| Formula | Space group | Functional | DOS within ~0.2 eV of EF [states/eV per atom] | Spin polarisation of the electronic states near the Fermi level [%] | Maximum site-projected spin moment [μB] | expt. |
|---|---|---|---|---|---|---|
| PtEr | Pnma | WC | 8.594 | -95.56 | 2.527 | ordered moment 8.1 μB (polycrystal, for Er, 4.2 K, neutron diffraction) |